How well do first-principles methods describe Lu2NiMnO6 (P21/c)?

Band gap: lab: 1.56 eV (UV-visible absorption) | calculated: PBE+U 1.83 eV; PBE 1.15 eV; r2SCAN+U+rVV10 2.17 eV; HSE06 3.15 eV; r2SCAN+U 2.16 eV; r2SCAN 2.01 eV
Curie temperature: lab: 45 K | calculated: r2SCAN+U fit to orders, Monte Carlo 87 K; r2SCAN+U 87 K
Net moment: lab: 0.52 μB (saturation moment per atom, 2.5 K, magnetometry) | calculated: PBE+U 0.5 μB/atom; r2SCAN+U 0.5 μB/atom; PBE 0 μB/atom; r2SCAN+U+rVV10 0.5 μB/atom; r2SCAN 0 μB/atom